Crystal; Space group; System; experiment; Functional; Remark; Result
paramontroseite VO2; Pnma; Cr atom occupying a vanadium lattice site, 1 out of 8; -; GGA-PBEsol; -; "density of states N(E) averaged over approximately EF ± 0.4 eV 0.470 states/eV per atom; spin polarization near the Fermi level 78.69 %; total spin magnetic moment of the cell 9 μ_B; maximum atom-resolved spin moment 2.199 μ_B"
(100)-oriented PbSnS2 surface; Pmmn; film thickness 8.2 Å; -; HSE; -; ionization potential (IP) 4.8 eV
Ta2Si3Ge; Amm2; -; -; LDA; doubtful: it includes the strain energy of another functional's geometry; formation energy -0.4 eV atom⁻¹
Al2Cu; -; thin film exposing the (010) face, around 8 Å thick, {110} surface in the parent cubic setting, substitutional Co on the outermost Cu sites; -; r²SCAN; -; vacuum work function 4.3 eV
Mg4Ru2IrAu; C2/m; -; -; SCAN; doubtful: the average over energy may be far from the value at the Fermi level itself, and can even change the other way; density of states N(E) averaged over approximately EF ± 0.4 eV 0.933 states/eV per atom
beta-NaFeO2-type MgSiN2; -; Na atom occupying a Mg lattice site, 1 out of 8; -; v2-sregTM; -; "total spin magnetic moment of the cell 1.001 μ_B; maximum atom-resolved spin moment 0.238 μ_B"
ZrAuIn; -; thin film exposing the (10-10) face, slab thickness of about 12 Å, indexed in the ordered cell, Au atoms nearest the surface replaced with Ag; -; LDA; -; density of states N(E) averaged over approximately EF ± 0.2 eV 0.837 states/eV per atom
(10-10)-oriented Cs2PbF6 surface; P-3m1; film thickness 11.1 Å; -; r²SCAN; -; EA 3.3 eV
CrTiZrN3; I4mm; -; -; HSE12; -; maximum atom-resolved spin moment 2.946 μ_B
KHO; P21/c; neutral Cu interstitial, 24 atoms/cell; -; r2SCAN+D3(BJ); -; "total spin magnetic moment of the cell 1 μ_B; maximum atom-resolved spin moment 0.117 μ_B"
CdHg2S2Se; Cmc21; -; -; GGA-PBEsol; -; "G_Hill 15.26 GPa; VRH Young's modulus 42.04 GPa; Poisson's ratio (Voigt–Reuss–Hill average) 0.377; longitudinal wave velocity of the polycrystalline aggregate 3.341 km/s; transverse acoustic velocity vT in polycrystalline form 1.485 km/s; Debye temperature from elastic constants 167.8 K"
Sc4PtNi3; R-3m; (11-20) surface, 4.5 Å film; -; GGA-PBEsol; doubtful; density of states N(E) averaged over approximately EF ± 0.2 eV 0.818 states/eV per atom
(100)-oriented Zn2SnGeAs4 surface; I-4; film thickness 5.7 Å; -; HSEsol; -; ionization potential (IP) 5.2 eV
Cd3S2Se; Immm; neutral H interstitial, 30-atom cell, chemical potentials of the pure elements; -; HSE; doubtful: it includes the strain energy of another functional's geometry; energy of formation 0.9 eV
Sn2WMo2S10; P1; In atom occupying a Sn lattice site, 1 out of 4; -; PET-OMat-S (machine-learned potential); doubtful: it includes the strain energy of another functional's geometry; energy of substitution -0.1 eV
NbVC; P3m1; -; -; r²SCAN; -; "lattice parameter a 3.025 Å; lattice constant c 14.22 Å"
WO3; Cc; -; WO3 (phase not stated): Debye temperature = 380 K (1 to 55 K, calorimetric, heat capacity); GGA-PBEsol; -; "G_Hill 40.30 GPa; VRH Young's modulus 99.66 GPa; Poisson's ratio (Voigt–Reuss–Hill average) 0.237; longitudinal wave velocity of the polycrystalline aggregate 4.108 km/s; transverse acoustic velocity vT in polycrystalline form 2.413 km/s; Debye temperature from elastic constants 331.1 K"
Co; Fm-3m; -; -; PBEsol+DMFT; -; "long-time d-shell moment in the paramagnet (maximum over sites) 0.618 μ_B; max. instantaneous d moment 1.577 μ_B; quasiparticle mass renormalisation 1.982"
Ru6Co6Cu3Ni; Fmm2; -; -; r²SCAN; doubtful; atomic volume 12 Å^3/atom
(100)-oriented KRh2P2 surface; I4/mmm; film thickness 5.8 Å; -; r2SCAN+D3(BJ)-ATM; -; surface energy 1.3 J/m²
Ba2Sr6Ca; C2/m; (100) surface, 6.2 Å film; -; r²SCAN; -; "average nearest-neighbor distance 4.163 Å; distance between the top and bottom atomic planes of the slab 4.394 Å; minimum interatomic distance 4.017 Å"
(101)-oriented Rh4Ni surface; I4/m; film thickness 9.4 Å; -; r2SCAN-L; -; density of states N(E) averaged over approximately EF ± 0.2 eV 1.687 states/eV per atom
Sc2Hf3N4; P-3m1; (10-10) surface, 8.3 Å film; -; GGA-PBEsol; -; density of states N(E) averaged over approximately EF ± 0.2 eV 0.567 states/eV per atom
triclinic BiTaO4; -; Li atom occupying a Bi lattice site (site 2 of 2), 1 out of 4; undoped BiTaO4 (P-1): band gap = 3.06 eV (powder, UV-vis diffuse reflectance); TASK; -; "calculated maximum gap around the Fermi energy 2.481 eV; calculated HOMO-LUMO gap 1.276 eV"
Mo2RuNi; -; thin film exposing the (100) face, ~8 Å slab cut parallel to {110} of the tetragonal parent structure, with Ag occupying the outermost Ni sites; -; BEEF-vdW; -; vacuum work function 4.6 eV
NbMo8; I4/mmm; -; -; r²SCAN; -; atomic volume 16 Å^3/atom
Ba2Sr6Mg; Immm; -; -; GGA-PBEsol; -; formation energy 0.0 eV atom⁻¹
AgCu2PSe4; I-42m; -; -; GGA-PBEsol; doubtful: the gap is so narrow that the bands may be crossed or inverted; calculated direct band gap 0.086 eV
BeHgS2; I-42d; -; -; DD-r2SCANH; -; "calculated maximum gap around the Fermi energy 2.679 eV; calculated HOMO-LUMO gap 2.679 eV"
plumboselite (Pb3SeO5); Cmc21; atomically thin sheet, 1L nanosheet; -; HSE; -; ionization potential (IP) 6.1 eV
V3WCr; C2/m; (001) surface, 11.7 Å film; -; HSE; -; vacuum work function 3.7 eV
PtCu4; I4/mmm; (110) surface, 7.7 Å film; -; HSE; -; calculated band gap 0.0 eV